| Compound | Space group | Case | Functional | Remark | Result | measured |
|---|---|---|---|---|---|---|
| InTe | - | 2D form, two monolayers stacked with a 180° twist, tellurium over hollow sites | PBE+D3 | - | ionization energy 5.0 eV | - |
| Ge2HfSi2Ti2Zr | Pm | (2,2) superlattice | DFT-r2SCAN | - | density of states within about 0.4 eV of the Fermi level 0.338 states/eV per atom | - |
| CCrFeN | P3m1 | (1,1) superlattice | PET-OMat-S (machine-learned potential) | - | elastic constant C44 22.92 GPa; highest zone-centre vibration of the computed cell 635.1 cm⁻¹; Poisson's ratio (Hill average) 0.432; longitudinal speed of sound in a polycrystal 6.393 km/s; transverse speed of sound in a polycrystal 2.206 km/s; elastic Debye temperature 352.4 K | - |
| CNTaV | P3m1 | - | MACE-MPA-0 (machine-learned potential) | - | volume 10 Å³/atom | - |
| HgSeTeZn | R3m | - | Stillinger-Weber (force field) | - | elastic constant C44 20.04 GPa; highest zone-centre vibration of the computed cell 305.9 cm⁻¹ | - |
| HfSSe | P3m1 | (3,3) superlattice | PET-OMAD-S+D3(BJ) (machine-learned potential) | - | volume 21 Å³/atom | - |
| ordered In0.5Ga0.5As | P-4m2 | - | DFT-PBEsol | - | lattice constant a 4.149 Å; lattice constant c 17.68 Å; density 5.472 g/cm³; mean distance to the nearest neighbour 2.533 Å; mean distance from As to its 4 nearest neighbours 2.546 Å | - |
| N2TaV | Imm2 | - | revTPSS | doubtful: it includes the strain energy of another functional's geometry | energy of formation -1.2 eV/atom | - |
| HfN | P6_3/mmc | - | LAK | - | volume 12 Å³/atom | HfN (Fm-3m): volume 11.53 Å³/atom (diffraction) |
| MoSTe | - | 2D form, bilayer, one layer rotated by 180°, S directly above Mo | HSEsol | - | theoretical band gap 0.4 eV | - |
| GaAlP2 | P-4m2 | - | DFT-PBE | - | hole mass (harmonic mean over directions) 0.284 m_e | - |
| C2Hf2O2SnTi | Pm | (2,2) superlattice | DFT-r2SCAN | - | density 8.970 g/cm³; mean distance to the nearest neighbour 2.139 Å; lattice constant a 6.521 Å; lattice constant b 3.203 Å; lattice constant c 10.29 Å; β of the conventional cell 92.89 ° | - |
| ordered Hf0.5Ti0.5C | P-6m2 | - | DFT (LDA) | - | density 9.649 g/cm³; mean distance to the nearest neighbour 2.161 Å; lattice constant a 3.220 Å; lattice constant c 4.797 Å; mean distance from C to its 6 nearest neighbours 2.184 Å | - |
| ordered GaTe0.5Se0.5 | - | 2D form | DFT (LDA) | doubtful | ionization energy 5.6 eV | - |
| Ru | Fm-3m | - | DFT-PBE | - | density of states within about 0.4 eV of the Fermi level 1.116 states/eV per atom; Drude plasma energy (mean over directions) 10.37 eV; resistivity times mean free path, ρλ (mean over directions) 3.554 10⁻¹⁶ Ω m² | Ru (P63/mmc): product of resistivity and mean free path 5.06 10⁻¹⁶ Ω m² (film, by Fuchs' model, Fuchs-Sondheimer fit of resistivity against thickness) |
| MoNbS2Se2 | P3m1 | (4,4) superlattice | PBE+D3(BJ) | - | energy of formation -0.9 eV/atom | - |
| antifluorite GeMg2 | - | - | PET-MAD-S 1.6 (machine-learned potential) | - | volume 22 Å³/atom | - |
| CoNi2PdPt | Pc | (2,2) superlattice | DFT-PBEsol | - | volume 12 Å³/atom | - |
| Cd2STe | P3m1 | - | DFT-PBE | - | volume 31 Å³/atom | - |
| Mo2SSe2Te | R3m | (1,1) superlattice | LDA (VWN) | - | hole mass (harmonic mean over directions) 0.896 m_e | - |
| MgZnSSe | Pm | 1 + 1 superlattice | HSE06@PBE | - | theoretical band gap 2.9 eV | - |
| ordered ZrS0.5Se1.5 | P3m1 | - | GLLB-SC | - | hole mass (harmonic mean over directions) 0.311 m_e | - |
| AsSbSe2Te | - | 2D form, bilayer, one layer rotated by 180°, Se directly above Te | DFT-r2SCAN | doubtful: the k-points may have missed a band edge, or a crossing of bands | theoretical smallest direct gap 0.703 eV | - |
| BGaO8P2 | P-4 | (1,1) superlattice | GW (G₀W₀@PBEsol) | - | theoretical band gap 8.6 eV | - |